Al6 As1 P3 Sb2 [#156], neutral antisite P on the Al sublattice (site 1 of 6), 48-atom cell
functional: B1WC
theoretical widest DOS gap near the Fermi level E_F: 0.782 eV
theoretical electronic gap between occupied and empty levels: 0.782 eV

Co1 In1 Pt6 [#47], Ru at the Co position, 1 in 4
functional: DFT-PBEsol
substitution energy E_sub: 0.47 eV

tungsten digermanide [#139], Cr at the Ge position, 1 in 18
functional: HISS
average DOS within approximately ±0.4 eV of the Fermi level: 0.190 states/eV per atom
spin polarisation of the electronic states near the Fermi level: 33.58 %
total spin moment m_s of the cell: 2.528 μ_B
max. atomic spin moment m_s: 3.636 μ_B

ordered Sn₀.₂₅Si₀.₂₅Ge₀.₅ [#8], neutral antisite Sn on the Si sublattice (site 2 of 4), 32-atom cell
functional: DFT (LDA)
theoretical electronic gap between occupied and empty levels: 0.019 eV

At2 Cd1 [#166]
functional: HSE06+D3
theoretical E_g^dir: 2.377 eV

Ge1 Li1 Lu1 Pd1 [#216], Ca at the Lu position, 1 in 8
functional: PET-OMAD-S (machine-learned potential)
substitution energy E_sub: 0.32 eV

Al3GaNPAs2 [Cm]
functional: DFT-PBEsol
E_f: -0.51 eV/atom

Hf1 Pd9 Sn2 [#123], neutral Pd-site vacancy (site 1 of 4), 24-atom cell
functional: DFT-r2SCAN
average DOS within approximately ±0.4 eV of the Fermi level: 0.247 states/eV per atom

AgMnSe2 [P-3m1], (10-10) surface, 13.0 Å film
functional: r2SCAN+rVV10
magnetic moment: 1.00 μB per atom

ZnHfN2 [P3m1], P substituting for N (6-fold site), 1 in 18
functional: DFT-HSE06
theoretical widest DOS gap near the Fermi level E_F: 2.818 eV
theoretical electronic gap between occupied and empty levels: 2.818 eV

Hf1 Pt7 [#139], (100) facet, 7.9 Å film
functional: DFT-HSE06
average DOS within approximately ±0.2 eV of the Fermi level: 0.611 states/eV per atom

C7 Si6 Sn1 [#146], neutral interstitial C, 28-atom cell, from the pure elements
functional: DFT-HSE06
ΔE_f: 5.76 eV

IrAu8 [I4/mmm], (110) surface, 18.2 Å film
functional: DFT-r2SCAN
average DOS within approximately ±0.2 eV of the Fermi level: 0.521 states/eV per atom

In5GaP5As [Pmm2], neutral In vacancy (site 3 of 5), 24-atom cell
functional: rMS-RPBEl
total spin moment m_s of the cell: 1.073 μ_B
max. atomic spin moment m_s: 0.124 μ_B

F1 Fe1 O3 Te1 [#14], (001) facet, 12.3 Å film
functional: PBEsol+DMFT
remark: not the ground state
maximum long-time d-shell magnetic moment in the paramagnetic phase: 4.726 μ_B
largest unscreened (instantaneous) d-shell local moment: 4.752 μ_B

Au2 Mg1 Sc3 [#123]
functional: DFT-PBEsol
E_f: -0.57 eV/atom

Al1 Ga4 In1 S5 Se1 [#8]
functional: HSE06+D3
mixing enthalpy with respect to Cm In₂Ga₄SeS₅ and Cm Al₂Ga₄SeS₅: -1.240 meV/atom

Ir1 Ni3 Sc2 [#166], neutral Ir-site vacancy, 24-atom cell
functional: DFT-r2SCAN
mean outward displacement of first-shell atoms from the defect site: -0.027 angstrom
largest host-atom relaxation distance: 0.033 angstrom

TeO3 [R-3c]
functional: DFT-HSE06
theoretical widest DOS gap near the Fermi level E_F: 3.015 eV
theoretical electronic gap between occupied and empty levels: 3.015 eV
observed: band gap 3.25 eV (VF3-type rhombohedral (phase I, beta-TeO3), powder)

FeCo2Pt3Ni2 [P4mm]
functional: DFT-r2SCAN
lattice parameter a: 2.742 angstrom
lattice constant c: 13.60 angstrom

ZrPtSe2Te2 [P-3m1], neutral Te interstitial, 24-atom cell
functional: DFT (LDA)
average DOS within approximately ±0.4 eV of the Fermi level: 0.417 states/eV per atom

Ag7 Ca3 Zn2 [#12], neutral Zn-site vacancy, 36-atom cell, from the pure elements
functional: PET-OMAD-S (machine-learned potential)
ΔE_f: 0.83 eV

Al5 Cu1 [#187], neutral antisite Cu on the Al sublattice (site 2 of 3), 24-atom cell, Cu-rich
functional: DFT-r2SCAN
ΔE_f: -0.07 eV

ordered In₀.₅Ga₁.₅Se₂Te [#8]
functional: WC
remark: doubtful: it includes the strain energy of another functional's geometry
E_f: -0.42 eV/atom

Mo1 S4 Te2 W2 [#8], 2D sheet, 1 layer
functional: r2SCAN+D3(BJ)
remark: doubtful
ionization potential (IP): 4.83 eV

C1 Mo2 Si1 [#187]
functional: DFT-PBEsol
average DOS within approximately ±0.4 eV of the Fermi level: 0.495 states/eV per atom

Li2TaNbO6 [P4mm], Mo substituting for Nb, 1 in 4
functional: DFT-r2SCAN
total spin moment m_s of the cell: 1 μ_B

Ag1 Cd2 Ga1 Se4 [#121], Ge at the Ga position, 1 in 5
functional: DFT-PBEsol
remark: doubtful
substitution energy E_sub: 1.41 eV

Ag1 Au1 Pt2 Sc4 [#166], neutral antisite Pt on the Au sublattice, 32-atom cell
functional: r2SCAN+SOC
average DOS within approximately ±0.4 eV of the Fermi level: 0.640 states/eV per atom

Cu2 Ga2 S1 Se4 Zn1 [#8]
functional: DFT-r2SCAN
theoretical band-gap energy: 0.32 eV

Hg1 S2 Te1 Zn2 [#44], (100) facet, 6.0 Å film
functional: DFT-HSE06
conduction band minimum below the vacuum level: 3.58 eV

Ge6 S3 Se2 Te1 [#8], P at the Se position (site 2 of 2), 1 in 6
functional: DFT-PBEsol
lattice parameter a: 12.78 angstrom
length of lattice vector b: 3.877 angstrom
lattice constant c: 11.12 angstrom
average distance from the dopant site to its 6 nearest neighbors: 2.637 angstrom
relative variation of the volume per atom: -1.815 %